formula  space group  system  theory  remark  result  experiment
Ti2SiPb  P-6m2  -1.5% biaxial strain in the (0001) plane  PBEsol  -  volume per atom 18.9 Å³/atom  -
Ag5PS4Cl2  Amm2  +3% [001] uniaxial strain  PBEsol  -  longest Ag–neighbour distance in the first coordination sphere 2.601 Å; strain averaged over the two transverse directions -1.053 %  -
rock-salt NbC  Fm-3m  -  PBE  -  average DOS within approximately ±0.2 eV of the Fermi level 0.367 states/eV per atom; average Fermi velocity 8.079 10⁵ m/s  -
spinel CdAl2O4  Fd-3m  -  GLLB-SC  doubtful  hole conductivity effective mass (directional harmonic mean) 0.897 mₑ  -
Sc5InN6  C2/m  +1% biaxial strain parallel to (001)  PET-MAD-S 1.6+D3(BJ) (machine-learned potential)  -  volume per atom 11.5 Å³/atom  -
KMgP  P4/nmm  -  PBE  -  static dielectric constant κ 11.7  -
InScY4N6  P-6m2  -  PBEsol  -  volume per atom 15.9 Å³/atom  -
PtBi  Pm-3m  -  MACE-MPA-0 (machine-learned potential)  -  energy relative to the P63/mmc phase 258.1 meV atom⁻¹  -
Sn2SiGeO8  Pmmm  -  PBEsol  -  a-axis lattice constant 3.009 Å; b 6.415 Å; c 6.536 Å; ρ 6.136 g/cc; average nearest-neighbor distance 1.906 Å  -
WSeTe  -  freestanding sheet  PBE  -  valence band maximum below the vacuum level 4.78 eV  -
Cu6TaNbTe8  P-42m  -  PBEsol  -  hole conductivity effective mass (directional harmonic mean) 0.378 mₑ  -
cubic germanium telluride  -  -  PBEsol  -  Poisson's ratio (Voigt–Reuss–Hill average) 0.178; polycrystalline longitudinal elastic wave velocity v_l 4.298 km s⁻¹; v_t (polycrystal) 2.689 km s⁻¹; θ_D^el 299.4 K  GeTe (R3m): longitudinal speed of sound 3437 m/s, transverse speed of sound 1.8 km/s (polycrystal, resonant ultrasound spectroscopy), Debye temperature 166 K (calorimetric, from liquid-helium-range heat capacity); GeTe (rhombohedral, R3m): Poisson's ratio 0.25 (ceramic, 300 K, derived from ultrasonic sound velocities)
Rb5CuSe3  P-62m  +2% biaxial strain parallel to (11-20)  PBEsol  -  electron effective mass m* 0.21 mₑ  -
VNbO4  Cmmm  +3% [010] uniaxial strain  PBE  -  magnetic moment 0.31 μB per atom  -
Zn3SeTe2  P3m1  -  Stillinger-Weber (force field)  -  volume per atom 26.5 Å³/atom  -
FePt2Mn  P4/mmm  -  PET-OMat-S (machine-learned potential)  not the ground state  volume per atom 12.9 Å³/atom  -